Simulation summary

When ordered Bi2Zn0.5Cd0.5S4 (I-4, No. 82) is calculated with PBE+D3, the formation energy is -0.5 eV/atom.
We ran SevenNet-l3i5 (machine-learned potential) on F4KY (R-3m, No. 166) and found that its formation energy is -3.7 eV/atom.
When CsYCdSe3 (Cmcm) is calculated with RPBE (remark: doubtful: it includes the strain energy of another functional's geometry), the formation energy is -1.3 eV/atom.
We ran r2SCAN+D3(BJ) on I2LaO2Y (Imma, No. 74) and found that its formation energy is -3.2 eV/atom.
When ordered Ge0.5Sn0.5O2 (C2, No. 5) is calculated with r2SCAN (remark: doubtful: it includes the strain energy of another functional's geometry), the formation energy is -1.6 eV/atom.
When GaO3Sc (Cm, No. 8) is calculated with PBEsol, the formation energy is -2.7 eV/atom.
When ordered Ge0.8Sn0.1Si0.1 (Cm, No. 8) is calculated with PBE, the formation energy is 0.0 eV/atom.
We ran LDA on NiAs-type SnCu (P63/mmc) and found that its formation energy is -0.1 eV/atom.
When NbO7Y3 (Cmcm, No. 63) is calculated with SCAN (remark: doubtful: it includes the strain energy of another functional's geometry), the formation energy is -3.7 eV/atom.
When AuCa2N (Cmcm, No. 63) is calculated with PET-OMAD-S (machine-learned potential), the formation energy is -0.8 eV/atom.
We ran PBE+rVV10L on an isolated sheet of ordered Ta0.5Nb0.5Sn2Se6 (remark: doubtful: it includes the strain energy of another functional's geometry) and found that its formation energy is -0.4 eV/atom.
We ran PET-OMat-S (machine-learned potential) on GeNiPdSi (Pmc2_1, No. 26) and found that its formation energy is -0.4 eV/atom.
When Bi2GeSe4 (R3m, No. 160) is calculated with r2SCAN (remark: doubtful: it includes the strain energy of another functional's geometry), the formation energy is -0.3 eV/atom.
We ran PBEsol on AlIn2O6Sc (R3, No. 146) and found that its formation energy is -2.5 eV/atom.
We ran PBE on AlPt (P4/mmm, No. 123) and found that its formation energy is -0.9 eV/atom. Measurements on AlPt (P213) find a formation enthalpy of -47.95 kcal/mol (298 K).
We ran PET-MAD-S 1.6 (machine-learned potential) on WGeSi (I4mm) and found that its formation energy is -0.1 eV/atom.
When α-quartz O2Si is calculated with PBE (remark: doubtful: it includes the strain energy of another functional's geometry), the formation energy is -2.7 eV/atom. As measured, it has a formation enthalpy of -910.6 kJ/mol (298.15 K, CODATA key value).
We ran r2SCAN on Cu3Se4Ta (P-43m, No. 215) (remark: doubtful: it includes the strain energy of another functional's geometry) and found that its formation energy is -0.6 eV/atom.
We ran LDA on AgInSe2 (P3m1, No. 156) and found that its formation energy is -0.3 eV/atom. Experiment gives AgInSe2 (I-42d) a formation enthalpy of -0.6265 eV/atom.
We ran WC on wurtzite HgS and found that its formation energy is -0.3 eV/atom. As measured, HgS (P3121) has a formation enthalpy of -58.2 kJ/mol (298 K, red form).
When ordered SrCaSn0.5Ge0.5 (Pmn2_1, No. 31) is calculated with vdW-DF-C09, the formation energy is -0.8 eV/atom.
When BaNb2O6 (P-31m, No. 162) is calculated with r2SCAN, the formation energy is -3.1 eV/atom.
When TaWMo (Cmmm) is calculated with SevenNet-0 (machine-learned potential), the formation energy is -0.2 eV/atom.
When AgSeTl (Pnma, No. 62) is calculated with PBEsol, the formation energy is -0.2 eV/atom. In the lab, it shows a formation enthalpy of -0.2567 eV/atom (298 K, EMF).
We ran r2SCAN on CN2Zr3 (P2_1/m, No. 11) and found that its formation energy is -1.7 eV/atom.
We ran PBEsol on Hf3NiSi4 (Pm, No. 6) and found that its formation energy is -0.6 eV/atom.
We ran PBEsol on ordered InAs0.5P0.25Sb0.25 (P-42m, No. 111) and found that its formation energy is -0.1 eV/atom.
When TaVO5 (P2/m) is calculated with revPBE, the formation energy is -2.4 eV/atom.
We ran PBEsol on ordered Sn0.25Si0.75O2 (P2, No. 3) and found that its formation energy is -2.4 eV/atom.
We ran PBEsol on Ge7C (Cm) and found that its formation energy is 0.3 eV/atom.
When ordered TaGa0.5Al0.5 (Pmmm, No. 47) is calculated with PBEsol, the formation energy is -0.2 eV/atom.
We ran SCAN on CGeSi8Sn6 (Amm2, No. 38) (remark: doubtful: it includes the strain energy of another functional's geometry) and found that its formation energy is 0.3 eV/atom.